Computed values

compound & symmetry & system & experiment & method & remark & result \\
\hline
Li2Cr2O7 & Fdd2 & (100) surface & - & r2SCAN+rVV10 & - & semilocal electron affinity 5.68 eV; semilocal ionisation energy 8.20 eV \\
NbW$_2$B(010) slab & Cmcm & - & - & DFT (PBEsol) & - & work function 5.1 eV \\
Au$_3$TaTe$_4$ & P-43m & - & - & r2SCAN+rVV10 & - & bulk modulus 32 GPa \\
In$_2$Ti$_3$N$_4$ & P-3m1 & - & - & DFT-LDA & - & net magnetic moment 0.0 μB/atom \\
Zr$_3$WRe$_5$ & Cmcm & - & - & r2SCAN meta-GGA & - & density 14.60 g/cm³; energy above competing phases -1 meV/atom; cohesive energy 7.34 eV/atom; states at Fermi level 0.87 per eV per atom \\
La3BN & Pnma & - & - & r2SCAN meta-GGA & - & density 6.37 g/cm³; energy above competing phases 197 meV/atom; cohesive energy 5.14 eV/atom; states at Fermi level 0.48 per eV per atom \\
KCu$_2$PS$_4$ & I-42m & - & - & the study of doping limits (r2SCAN, against HSE06's band edges) & - & n-type doping limit below the conduction-band bottom 1.75 eV \\
Mg$_8$TiHg$_5$Zn$_2$ & Pmm2 & - & - & r2SCAN meta-GGA & - & largest atomic moment 1.05 μB; magnetisation 0.00 T; size of the spin polarisation at Fermi level 0.00 %; lead of parallel spins over the best other order -28 meV per magnetic atom \\
lanthanum dialuminide & P6/mmm & - & - & r2SCAN meta-GGA & - & shear modulus 49 GPa; Young's modulus 116 GPa \\
Ag$_2$Al & Cmcm & - & - & r2SCAN meta-GGA & - & formation energy 0.0 eV/atom \\
MgCoPt2 & I4/mmm & - & - & r2SCAN meta-GGA & - & formation energy -0.5 eV/atom \\
Ca9As2S6 & Pnma & (100) surface & - & r2SCAN meta-GGA & - & surface energy 0.7 J/m2 \\
KNaInAlF6 & F-43m & - & - & HSE06 hybrid DFT & - & computed band gap 5.2 eV \\
CuNiMn$_2$S$_4$ & I-42m & - & - & r2SCAN meta-GGA & - & largest atomic moment 3.97 μB; magnetisation 0.54 T; lead of parallel spins over the best other order 78 meV per magnetic atom \\
TiTaN$_3$ & R3c & - & - & r2SCAN meta-GGA & - & volume 11 Å³/atom \\
Co$_2$MnSn & Fm-3m & - & - & r2SCAN meta-GGA & - & density 9.19 g/cm³; energy above competing phases -19 meV/atom; cohesive energy 4.12 eV/atom; states at Fermi level 0.38 per eV per atom \\
Li$_2$Hf$_3$N$_4$(001) slab & Immm & - & - & r2SCAN meta-GGA & - & work function 2.5 eV \\
GeSiS$_3$(100) slab & P2$_1$/c & - & - & r2SCAN+rVV10 & - & ionization energy 6.1 eV \\
Dy$_2$NCl$_3$(110) slab & Pbcn & - & - & r2SCAN+rVV10 & - & surface energy 0.5 J/m2 \\
Cd$_{16}$PdTe$_{16}$ & R3m & - & - & r2SCAN meta-GGA & - & net magnetic moment 0.0 μB/atom \\
LaIr2InN & Cmcm & (170) surface & - & r2SCAN meta-GGA & - & surface energy 1.2 J/m2 \\
holmium digallide(112) slab & Imma & - & - & r2SCAN meta-GGA & - & surface energy 1.1 J/m2 \\
NdThCN & P4/nmm & - & - & r2SCAN meta-GGA & - & bulk modulus 141 GPa \\
copper(I) iodide & Pnma & - & CuI (F-43m): volume 27.74 Å³/atom (diffraction) & r2SCAN meta-GGA & - & volume 27 Å³/atom \\
Hf$_2$N$_2$S & P-3m1 & H$_{i}$ & - & the study of a defect in HSE06 (with r2SCAN+rVV10's lattice and size correction) & - & defect's donor level by HSE06, below the conduction-band bottom 0.50 eV; defect's acceptor level by HSE06, above the valence-band top 1.26 eV; defect's deepest level by HSE06, from the nearer band edge 0.50 eV; formation energy of interstitial H⁺ at the valence-band top, from H2 gas, by HSE06 0.41 eV \\
CaLaAlSiN$_4$ & I-4 & - & - & HSE06 hybrid DFT & - & formation energy -1.3 eV/atom \\
Zr$_{10}$Te$_{11}$ & R3m & - & - & r2SCAN meta-GGA & - & volume 25 Å³/atom \\
SrSi4O9 & P-6c2 & - & - & derived from a search for surface states (r2SCAN) & a learned potential puts a cut that couldn't be used 0.57 J/m² lower & share of the crystal's semilocal gap that the face keeps 63 % \\
TaFeOsAl & F-43m & - & - & HSE06 hybrid DFT & - & computed band gap 1.2 eV \\
Mg$_2$Zr$_7$C$_3$N$_6$ & P-31m & - & - & DFT (PBEsol) & - & shear modulus 162 GPa; Young's modulus 391 GPa \\
Al$_4$Ge$_3$O$_{12}$ & C2/m & - & - & HSE06 with spin-orbit coupling where it matters, at 300 K & - & density-of-states mass of the electrons in HSE06 0.37 mₑ \\
Ag$_6$Mn$_5$PoF$_{36}$ & P1 & - & - & r2SCAN+U & - & bulk modulus 29 GPa \\